Comparing methods with experiment: volume

### C16H8S4Se4 (P-1)
| source | value | notes |
|---|---|---|
| r2SCAN+rVV10 | 14.59 Å³/atom | calculated |
| lab | 15.25 Å³/atom | 293 K, diffraction |

### PbCu3V2O8Cl2 (Ibam)
| source | value | notes |
|---|---|---|
| DFT (r2SCAN) | 14.43 Å³/atom | calculated |
| r2SCAN+U | 14.53 Å³/atom | calculated |
| lab | 14.53 Å³/atom | diffraction |

### C8H10ClNO3 (P-1)
| source | value | notes |
|---|---|---|
| r2SCAN+rVV10 | 9.43 Å³/atom | calculated |
| lab | 10.06 Å³/atom | 223 K, diffraction |

### SrCd(SeO3)2 (P21/c)
| source | value | notes |
|---|---|---|
| DFT (r2SCAN) | 16.43 Å³/atom | calculated |
| lab | 16.25 Å³/atom | 273 K, diffraction |